Q: What does HSE06@PBE give for PbSrHf2O6 (P4/mmm) (on the lattice of BaSrHf2O6)?
A: The computed band gap is 4.61 eV.

Q: What does r2SCAN meta-GGA give for Zr2Si3C3Sn2 (P3m1)?
A: The computed band gap is 0.00 eV.

Task: estimate the GW (G₀W₀@PBE) result for AsGa$_{3}$N$_{4}$ (P3m1) (at the lattice parameters of InGa$_{3}$N$_{4}$).
Answer: computed band gap 0.51 eV

Q: What does DFT (PBE) give for InGa2AlSb4 (R3m) (+1% biaxial strain in the (11-20) plane)?
A: The computed band gap is 0.00 eV.

Task: estimate the HSE06 hybrid DFT result for a two-dimensional crystal of GaIn$_{3}$SSe$_{3}$ (under an in-plane biaxial strain of -0.75%).
Answer: computed band gap 2.41 eV

Task: estimate the GW (G₀W₀@PBE) result for ordered Sn$_{0.5}$Si$_{0.5}$S$_{2}$ (P-4m2).
Answer: computed band gap 2.48 eV

Q: What does DFT-LDA give for MgO$_{2}$Pb (P4/nmm) (uniaxially strained by +0.8% along [001])?
A: The computed band gap is 1.69 eV.

Task: estimate the DFT (PBEsol) result for ordered CoGe$_{0.25}$Si$_{0.75}$ (R3) (uniaxially strained by +1.5% along [0001]).
Answer: computed band gap 0.00 eV

Q: What does PBE+D3(BJ) give for ordered Mg$_{0.5}$Zn$_{0.5}$Te (P3m1) (+1% isotropic strain within the (0001) plane)?
A: The computed band gap is 1.33 eV.

Q: What does DFT (PBE) give for NbMoCo6 (P-6m2) (-3.6% uniaxial strain along [11-20])?
A: The computed band gap is 0.00 eV.

Task: estimate the r2SCAN+rVV10 result for MnO$_{3}$Sr (Pm-3m).
Answer: computed band gap 0.82 eV
In the lab, MnO3Sr (4H hexagonal perovskite, P63/mmc) shows a band gap of 2.5 eV (film, UV-Vis transmission).

Q: What does r2SCAN meta-GGA give for HfIrSi$_{4}$Ti$_{2}$ (Pm) (+2.4% biaxial (001) strain at constant perpendicular cell length)?
A: The computed band gap is 0.00 eV.